Computed values

## NbPt in P63/mmc, no. 194
MACE-MPA-0 (machine-learned potential) results
c11: 166.7 GPa
c12: 174.4 GPa
c13: 106.4 GPa
c33: 273.3 GPa
c44: 27.41 GPa

## CoAuAl2 in Fm-3m, no. 225
PET-OMat-S (machine-learned potential) results
c11: 140.5 GPa
c12: 142.7 GPa
c44: 62.27 GPa

## TaRuAgAl in I-4m2
PET-OMat-S (machine-learned potential) results
remark: doubtful: the cell is unstable against strain in DFT
c11: 193.9 GPa
c12: 224.7 GPa
c13: 141.8 GPa
c33: 216.8 GPa
c44: 52.31 GPa

## NbTaAl2 in I4/mmm
PET-OMAD-S (machine-learned potential) results
remark: doubtful: the cell is unstable against strain in DFT
c11: 179.4 GPa
c12: 193.0 GPa
c13: 87.97 GPa
c33: 250.9 GPa
c44: 113.9 GPa

## ZrCd2Al in Fm-3m, no. 225
DFT-PBEsol results
remark: doubtful: the cell is unstable against strain in DFT
c11: 52.10 GPa
c12: 105.7 GPa
c44: 23.67 GPa

## Mo3Al5 in P4/mmm, no. 123
DFT-PBEsol results
remark: doubtful: the cell is unstable against strain in DFT
c11: 176.2 GPa
c12: 212.8 GPa
c13: 107.5 GPa
c33: 255.6 GPa
c44: 85.11 GPa

## delta-niobium dihydride
PET-OMAD-S (machine-learned potential) results
c11: 184.6 GPa
c12: 193.2 GPa
c44: 26.24 GPa
Γ-point frequency of the computational cell's topmost phonon branch: 1283 cm⁻¹

## CaGeN2 in R-3m, no. 166
PET-MAD-S 1.6 (machine-learned potential) results
remark: doubtful: the cell is unstable against strain in DFT
c11: 83.19 GPa
c12: 24.71 GPa
c13: 42.03 GPa
c33: 222.4 GPa
c44: -2.92 GPa

## NaPCO in R3m, no. 160
DFT-PBEsol results
remark: doubtful: the cell is unstable against strain in DFT
c11: 10.48 GPa
c12: 5.04 GPa
c13: 11.43 GPa
c33: 41.28 GPa
c44: -19.42 GPa

## CaCrS4 in I41/amd, no. 141
DFT-PBEsol results
c11: 64.48 GPa
c12: 8.83 GPa
c13: 24.26 GPa
c33: 92.50 GPa
c44: 10.36 GPa

## ZrSiC2 in R3m, no. 160
MACE-MPA-0 (machine-learned potential) results
remark: doubtful: the cell is unstable against strain in DFT
c11: 110.5 GPa
c12: 184.4 GPa
c13: 93.25 GPa
c33: 237.9 GPa
c44: -4.27 GPa

## Al3S2 in R32, no. 155
SevenNet-l3i5 (machine-learned potential) results
c11: 32.30 GPa
c12: 99.42 GPa
c13: 22.27 GPa
c33: 80.48 GPa
c44: -5.41 GPa

## TiNbC in P3m1, no. 156
DFT (r2SCAN) results
remark: doubtful: the cell is unstable against strain in DFT
c11: 389.1 GPa
c12: 102.6 GPa
c13: 82.25 GPa
c33: 358.1 GPa
c44: -95.21 GPa

## elemental rubidium in Im-3m, no. 229
PET-OMAD-S (machine-learned potential) results
c11: 4.35 GPa
c12: 4.26 GPa
c44: 1.75 GPa
experiment: C11 = 2.96 GPa (bcc), C12 = 2.5 GPa (cubic, single crystal, 170 K), C44 = 1.71 GPa (cubic, single crystal, 170 K)

## B2 MgAg in Pm-3m
EAM (force field) results
c11: 72.96 GPa
c12: 76.47 GPa
c44: 50.64 GPa
experiment: C11 = 85 GPa, C12 = 56.4 GPa (at 300 K, by ultrasonic pulse-echo, on a single crystal), C44 = 47.55 GPa (single crystal, 300 K, ultrasonic pulse-echo)

## NbW3 in Pm-3m, no. 221
DFT-PBE results
remark: doubtful: the cell is unstable against strain in DFT
c11: -50.05 GPa
c12: 401.9 GPa
c44: -188.8 GPa

## Ta3Ni in Pm-3m, no. 221
DFT-PBEsol results
remark: doubtful: the cell is unstable against strain in DFT
c11: 149.4 GPa
c12: 233.8 GPa
c44: 62.48 GPa

## rhombohedral lanthanum aluminium oxide in R-3c, no. 167
DFT-PBEsol results
remark: doubtful: the cell is unstable against strain in DFT
c11: 263.7 GPa
c12: 221.5 GPa
c13: 97.12 GPa
c33: 407.6 GPa
c44: 87.74 GPa
experiment: C11 = 337 GPa (Brillouin scattering and ultrasound), C12 = 151 GPa (Brillouin scattering and ultrasound), C13 = 93 GPa (Brillouin scattering and ultrasound), C33 = 411 GPa (Brillouin scattering and ultrasound), C44 = 121 GPa (Brillouin scattering and ultrasound)

## CaGaC in P4/nmm, no. 129
DFT-PBEsol results
remark: doubtful: the cell is unstable against strain in DFT
c11: 69.44 GPa
c12: 89.77 GPa
c13: 34.16 GPa
c33: 139.8 GPa
c44: 31.69 GPa

## titanium in Fm-3m, no. 225
PET-OMAD-S (machine-learned potential) results
c11: 87.37 GPa
c12: 103.5 GPa
c44: 50.33 GPa

## CaSnN2 in R-3m
BLYP results
remark: doubtful: the cell is unstable against strain in DFT
c11: 76.23 GPa
c12: 27.34 GPa
c13: 32.59 GPa
c33: 181.5 GPa
c44: 0.05 GPa

## lanthanum disilicide in I4/mmm, no. 139
DFT-PBEsol results
remark: doubtful: the cell is unstable against strain in DFT
c11: 83.54 GPa
c12: 49.56 GPa
c13: 0.28 GPa
c33: 241.9 GPa
c44: -30.08 GPa

## RuAgCu2 in P4/mmm, no. 123
MACE-MPA-0 (machine-learned potential) results
remark: doubtful: the cell is unstable against strain in DFT
c11: 265.9 GPa
c12: 27.31 GPa
c13: 136.2 GPa
c33: 238.1 GPa
c44: 81.22 GPa

## Ca2ZnAs2 in I4/mmm, no. 139
PET-OMat-S (machine-learned potential) results
remark: doubtful: the cell is unstable against strain in DFT
c11: 65.43 GPa
c12: 30.71 GPa
c13: 10.16 GPa
c33: 90.17 GPa
c44: 0.17 GPa